formula, symmetry, system, functional, remark, IP [eV], experimental value
MoW3P4Br4, -, freestanding sheet, DFT-PBEsol, doubtful, 3.29, -
wurtzite zinc oxide(10-10) slab, -, 5.6 Å slab, HSE06@PBE, -, 7.37, ionisation energy = 7.82 eV ((10-10) face)
BaHfTe3, Pnma, "(100) surface, 4.0 Å film", PBE0@PBE, -, 5.37, -
CdHgSSe(11-20) slab, R3m, 6.4 Å slab, hybrid DFT (HSE06), -, 6.09, -
α-germanium selenide, -, "freestanding sheet, 1L nanosheet", rev-vdW-DF2, -, 4.68, "GeSe (orthorhombic (GeS-type, Pnma)): ionisation energy = 5.47 eV (photoemission)"
WMoO6, Pm, "freestanding sheet, 1L nanosheet", rev-vdW-DF2, doubtful, 8.40, -
h-magnesium oxide(0001) slab, P63/mmc, 12.7 Å slab, hybrid DFT (HSE06), -, 6.67, MgO (Fm-3m): ionisation energy = 6.7 eV (MIES)
Cd2SSe(11-20) slab, P3m1, 8.4 Å slab, DFT-PBEsol, -, 5.98, -
Sn3SSe5, P31m, "sheet, 2 layers", PBE0@PBE, doubtful, 7.03, -
HfO2, -, "(001) film, about 8 Å thick, with Ge for the outermost Hf", DFT-PBEsol, -, 7.05, -
SnGe2S3Se3, P31m, "freestanding sheet, 3L", HSE06@PBE, doubtful: the smearing may have much effect on the result, 5.95, -
GeSiO4(001) slab, P21/c, 7.0 Å slab, HSE06@PBE, -, 8.52, -
SnGeO4, P21/c, "(001) surface, 7.4 Å film", RPBE, -, 7.06, -
ScCu2InO4(010) slab, C2/m, 4.9 Å slab, DFT-PBEsol, -, 4.41, -
SnSiGe2(10-10) slab, P63mc, 10.7 Å layer with hydrogen surface passivation, BLYP, -, 4.13, -
calcium metavanadate(010) slab, C2/m, 7.3 Å slab, DFT-PBEsol, -, 7.22, -